DFT results

With hybrid DFT (HSE06), we obtain for substitutional Hf on the Sn site (site 3 of 3) in S2Se4Sn3 [P3m1] (sublattice concentration 1/12) a calculated largest eigenvalue gap in the neighborhood of the Fermi level of 0.980 eV and a calculated E_LUMO − E_HOMO of 0.980 eV. Calculations on MnP-type WP [Pnma] with DFT-PBE yield a lattice constant a of 5.754 Å, a unit-cell edge length b of 3.269 Å, a cell parameter along the c axis of 6.251 Å, a ρ_calc of 12.13 g/cm3, an average distance from each atom to its closest neighbor of 2.474 Å and a minimum interatomic distance of 2.474 Å. In the lab, it shows a = 5.732, b = 3.249, c = 6.225 Å (single crystal, 120 K, single-crystal XRD, on the paper's own axes) and a density of 12.3 g/cm³ (MnP-type). Calculations on the (100) surface of MnGaGe [P4/nmm] (9.9 Å film) with SevenNet-l3i5 (machine-learned potential) yield an E_surf of 0.8 J/m2. With rev-vdW-DF2, we obtain for a neutral Sc vacancy in Sc2Ge2Te5 [P-3m1] (36-atom cell) (remark: doubtful: the moment doesn't fit the electron count, so bands are partly filled on this k-mesh) a net magnetic moment of the simulation cell (spin only) of 0.778 μ_B and a maximum atom-resolved spin moment of 0.087 μ_B. Calculations on N2NbV [P3m1] with MACE-MPA-0 (machine-learned potential) (remark: doubtful: it relaxed to a cell whose proportions differ from the given one's by over 8%; without LO-TO splitting) yield a highest phonon wavenumber at q = 0 (without LO–TO splitting) of 488 1/cm. With HSE03, we obtain for the (100) surface of TiO2(B) [C2/m] (11.7 Å film) a conduction band minimum below the vacuum level of 4.3 eV. Experimentally, TiO2 (phase not stated) has an electron affinity of 4.2 eV (approximate, solar cell photoanode). With DFT-PBEsol, we obtain for Al2NbO12Sr4Ta [I4/mmm] (remark: doubtful: the cell and its end members may not have kept one structure) a ΔE_mix vs. P4/mmm Sr2AlNbO6 and P4/mmm Sr2AlTaO6 of 0.119 meV atom⁻¹. With DFT (LDA), we obtain for a sheet of MgH4ZnO4 [P2/m] (1 layer) a cleavage energy Ecl of 1.0 J/m2. Calculations on the (110) surface of TiAl [Pmmm] (4.7 Å film) with DFT (LDA) yield a workfunction of 4.2 eV. With DFT (LDA), we obtain for CNNbW(0 1 0) surface [Cm] (slab thickness = 5.8 Å) an E_surf of 3.7 J/m2. Calculations on AsBeLi(1 0 0) surface [P4/nmm] (slab thickness = 7.5 Å) with HSE06@PBE yield a calculated bandgap of 2.0 eV. Calculations on the (11-20) surface of Al2CO [P-6m2] (6.9 Å film) with DFT (r2SCAN) yield an average distance from each atom to its closest neighbor of 1.917 Å, a vertical distance between the film's topmost and bottommost nuclei of 5.535 Å and a minimum interatomic distance of 1.869 Å. With DFT-PBE, we obtain for BInP2(11-20) surface [R3m] (slab thickness = 5.5 Å) an average distance from each atom to its closest neighbor of 2.088 Å, a vertical distance between the film's topmost and bottommost nuclei of 4.372 Å and a minimum interatomic distance of 1.912 Å. Calculations on CuS(0 0 1) surface [Cmcm] (slab thickness = 13.2 Å) with DFT-PBE yield a mean density of states in a window of roughly ±0.2 eV centred on EF of 0.201 states/eV per atom. Calculations on CdSe2Zn(11-20) surface [R3m] (slab thickness = 4.1 Å) with DFT-PBE (remark: doubtful: it includes the strain energy of another functional's geometry) yield an E_surf of 0.2 J/m2. Calculations on Ge2NbSi2Ti [C2] with MACE-MPA-0 (machine-learned potential) yield a formation enthalpy of -0.5 eV/atom.